Computed values

Formula  Space group  System  Theory  Remark  Result  experiment
Zr4MoIn3  P4/mmm  neutral Mo interstitial, 32-atom cell  r2SCAN+SOC  -  density of states within about 0.4 eV of the Fermi level 0.560 states/eV per atom  -
Nb2W2Ge3Si5  Pmm2  -  rSCAN  -  density of states within about 0.4 eV of the Fermi level 0.260 states/eV per atom  -
γ′-Cu3Al  -  substitutional Na on the Al site (Na(Al)), 12.5% Na  r2SCAN+D3(BJ)-ATM  -  density of states within about 0.4 eV of the Fermi level 0.289 states/eV per atom  -
MnCo2Ge  Fm-3m  -  PBEsol  -  density of states within about 0.4 eV of the Fermi level 0.402 states/eV per atom; spin polarisation near the Fermi level 64.71 %; largest spin moment on one atom 2.982 μB  ordered moment = 3.25 μB (for Mn, XMCD)
Ca2Pt7GaSi3  I-4m2  -  r2SCAN+SOC  -  density of states within about 0.4 eV of the Fermi level 0.271 states/eV per atom  -
La6PtSe3S2  P-1  -  HISS  -  density of states within about 0.4 eV of the Fermi level 0.437 states/eV per atom  -
YCu2Ga2  I4/mmm  neutral Cu vacancy defect (Vac(Cu)), 25-atom cell  r2SCAN+SOC  -  density of states within about 0.4 eV of the Fermi level 0.495 states/eV per atom  -
Pt2AuCu2Pd3  C2/m  -  r2SCAN-L  -  density of states within about 0.4 eV of the Fermi level 0.896 states/eV per atom  -
VZn7  Fm-3m  -  r2SCAN+rVV10  -  density of states within about 0.4 eV of the Fermi level 0.356 states/eV per atom  -
Mg2Ir2Si  P4/mbm  neutral Mg vacancy defect (Vac(Mg)), 40-atom cell  HSE06  -  density of states within about 0.4 eV of the Fermi level 0.260 states/eV per atom  -
HfPtGa  P-62c  -  OFR2  -  density of states within about 0.4 eV of the Fermi level 0.323 states/eV per atom  -
YPd8Ga4  C2/m  neutral Pd interstitial (Pd(i)), 26-atom cell  mBEEF  -  density of states within about 0.4 eV of the Fermi level 0.363 states/eV per atom  -
CaZrFe4Si4  P4/mmm  neutral Zr vacancy defect (Vac(Zr)), 40-atom cell  HSE06  doubtful  density of states within about 0.4 eV of the Fermi level 0.316 states/eV per atom; net spin moment of the cell 17.79 μB  -
ZrTiN2  P4mm  substitutional C on the N site (C(N)) (site 1 of 8), 12.5% C  HSE06  -  density of states within about 0.4 eV of the Fermi level 0.319 states/eV per atom  -
La3Cu  Pnma  Co substituting for Cu, 12.5% Co  PBEsol  -  density of states within about 0.4 eV of the Fermi level 1.292 states/eV per atom  -
Sr2RuGa6  P-3  -  vdW-DF2  -  density of states within about 0.4 eV of the Fermi level 0.471 states/eV per atom  -
Sr2Ir4ZnSn3  P-4m2  neutral Ir-on-Sn antisite (4-fold site), 30-atom cell  r2SCAN+D3(BJ)-ATM  -  density of states within about 0.4 eV of the Fermi level 0.450 states/eV per atom  -
Sc3Cu2Zn3  P-62m  substitutional Al on the Zn site (Al(Zn)), 1 in 9  r²SCAN  -  density of states within about 0.4 eV of the Fermi level 0.725 states/eV per atom  -
BaSrMgPd  R3m  neutral H interstitial, 28-atom cell  revTPSS  -  density of states within about 0.4 eV of the Fermi level 0.732 states/eV per atom  -
Pt3In2  P63/mmc  Fe substituting for In (site 3 of 3), 1 in 16  r²SCAN  -  density of states within about 0.4 eV of the Fermi level 0.250 states/eV per atom; spin polarisation near the Fermi level -10.75 %; net spin moment of the cell 4.339 μB; largest spin moment on one atom 3.676 μB  -
Hf6In2N  Fm-3m  neutral Hf vacancy defect (Vac(Hf)), 36-atom cell  PBEsol  -  density of states within about 0.4 eV of the Fermi level 0.807 states/eV per atom  -
Mg3ScPt12  P4/mmm  neutral Sc antisite on the Mg site (Sc(Mg)) (site 2 of 2), 32-atom cell  r²SCAN  -  density of states within about 0.4 eV of the Fermi level 0.708 states/eV per atom  -
Cr3Si-type Nb3Si  -  substitutional Bi on the Si site (Bi(Si)), 25% Bi  LDA  -  density of states within about 0.4 eV of the Fermi level 1.030 states/eV per atom  -
Ni3C (trinickel carbide)  P6322  neutral C antisite on the Ni site (C(Ni)), 24-atom cell  r²SCAN  -  density of states within about 0.4 eV of the Fermi level 0.643 states/eV per atom  -